Cs₂Te₃ (Cmc2₁, #36)
functional: r2SCAN+rVV10
shear modulus of elasticity: 8 GPa
elastic modulus (E): 20 GPa

AuInSe₂ (I4̄2m, #121)
functional: MPB, on r2SCAN with the gap of HSE06
minimum center-to-center spacing of two waveguides at a wavelength of 1310 nm: 1271 nm

orthorhombic BaSi2 (Pnma)
functional: r²SCAN
D_calc: 3.63 g/cc
energy relative to competing phases: -30 meV/atom
cohesion energy: 4.25 eV/atom
lab value: density = 3.54 g/cm³ (orthorhombic BaSi2 type)

Dy₃CuSiS₇ (P6₃, #173)
functional: r²SCAN
D_calc: 5.57 g/cc
energy relative to competing phases: -32 meV/atom
lab value: density = 5.591 g/cm³ (hexagonal, calculated from X-ray cell)

La₂GeSi₂ (Cmcm, #63)
functional: r²SCAN
bulk modulus K: 77 GPa

bytízite (Cu₃SbSe₃)
functional: HSE06+D3
volume: 19.6 Å^3/atom
lab value: volume = 20.70 Å³/atom (diffraction)

ordered Mg₀.₅Zn₀.₅S (Pna2₁, #33), temperature: 300, grain: 20
functional: HSE
lattice thermal conductivity along the c axis at 300 K (BTE, HSE06): 13.25 W/m·K

CaCo₂Ge₂ (I4/mmm, #139)
functional: r²SCAN
theoretical electronic band gap: 0.00 eV

orthorhombic perovskite LaScO₃
functional: HSE
theoretical electronic band gap: 5.87 eV
lab value: band gap = 6.0 eV (onset of optical conductivity)

Li₂TiO₃ (C2/m, #12)
functional: r²SCAN
theoretical electronic band gap: 3.52 eV

Sr₃GaP₃ (Cmce, #64), temperature: 300
functional: HSE
lattice thermal conductivity along the c axis at 300 K (BTE, HSE06): 2.49 W/m·K

Sc3IrC4 (C2/m)
functional: r²SCAN
formation enthalpy: -0.63 eV/atom

Sc2CdN (Cmcm)
functional: r2SCAN, at 300 K with vibrations
vibrationally corrected r²SCAN volume at 300 K: 16.72 Å^3/atom

ordered In₀.₂₅Al₀.₇₅P (P4̄3m, #215), temperature: 300, grain: 2
functional: HSE
lattice thermal conductivity along the c axis at 300 K (BTE, HSE06): 36.27 W/m·K

HfNi₂ZnAl₄ (I4/mmm, #139)
functional: r²SCAN
D_calc: 6.86 g/cc
energy relative to competing phases: 41 meV/atom
cohesion energy: 4.47 eV/atom
Fermi-level density of states: 0.38 per eV per atom

Sc₂SBr₂ (R3̄m, #166)
functional: rev-vdW-DF2
magnetization M: 0.00 μB per atom

RbLaSi(CN₂)₄ (I4̄, #82)
functional: DD-r2SCANH with spin-orbit coupling
smallest vertical gap relative to the band gap Eg, both from DD-r2SCANH: 0.14 eV

La₂Cu₂Sn (Cmmm, #65)
functional: r²SCAN
volume: 24.5 Å^3/atom

PrRhIn₄ (Cmcm, #63), (010)-oriented surface, another cut
functional: r2SCAN+rVV10
E_surf: 1.24 J/m2

Ga₃AsTe₂Se (Cm, #8), (201)-oriented surface
functional: r2SCAN+rVV10
E_surf: 0.59 J/m2

Cd₂AsI (I4̄2d, #122), temperature: 300
functional: Boltzmann equation in r2SCAN
κl,avg (300 K, phonon BTE, r2SCAN): 0.60 W/m·K
r2SCAN BTE phonon thermal conductivity κph in the direction of poorest heat conduction at 300 K: 0.59 W/m·K
ratio of largest to smallest principal lattice thermal conductivity at 300 K from the phonon Boltzmann equation at the r²SCAN level: 1.05
mean phonon Γ/ω at 300 K (r2SCAN BTE): 7.10 %
ratio of coherence conductivity κc to total lattice thermal conductivity κL at 300 K (BTE with the r2SCAN functional): 20.00 %

calcite-type VBO₃
functional: r2SCAN+U+rVV10
D_calc: 4.08 g/cc
energy relative to competing phases: -44 meV/atom

AlTe (P6₃/mmc, #194)
functional: derived from AMSET without the carriers' screening of phonons (r2SCAN's bands fitted to HSE06's, with spin-orbit coupling), and from the phonons' Boltzmann equation (r2SCAN+rVV10)
ZT_max (p-type, T = 300 K, calculated κph): 0.0095

Li2SeO4 (R-3)
functional: r²SCAN
bulk modulus K: 51 GPa